DFT results

Compound	Symmetry	System	Method	Remark	Result	measured
3R-AlCuO2	-	(0001) biaxial strain, ε = +1.6%	WC	doubtful	directionally averaged hole effective mass (harmonic mean) 1.883 m_0	unstrained AlCuO2 (delafossite 3R, R-3m): hole mass 0.6 m_e (single crystal, in the basal plane, 300 K, ARPES)
LiNbO2	P6_3/mmc	-	AM05	-	directionally averaged hole effective mass (harmonic mean) 0.640 m_0	-
AlLaO3	I4/mcm	+3% [110]/[001] shear strain	PW91	doubtful	directionally averaged hole effective mass (harmonic mean) 1.039 m_0	-
GeO8SiSn2	Pmmm	(100) biaxial strain, ε = +1%	DFT (PBE)	-	directionally averaged hole effective mass (harmonic mean) 1.673 m_0; total energy per atom referenced to zero strain 1.654 meV/atom; direction-averaged in-plane stress σ_ip (positive for tension) 2.740 GPa	-
AlGa2N3	Cc	-	DFT (PBE)	-	directionally averaged hole effective mass (harmonic mean) 0.479 m_0	-
WMoO4	-	sheet	optB88-vdW	-	directionally averaged hole effective mass (harmonic mean) 0.799 m_0	-
CdO3Sn	R32	(11-20) biaxial strain, ε = +3%	DFT (PBE)	doubtful	directionally averaged hole effective mass (harmonic mean) 1.660 m_0; total energy per atom referenced to zero strain 12.55 meV/atom	-
alpha-NaAlO2	R-3m	-0.5% uniaxial strain along [1-100]	PBE+D3	doubtful	directionally averaged hole effective mass (harmonic mean) 1.050 m_0	-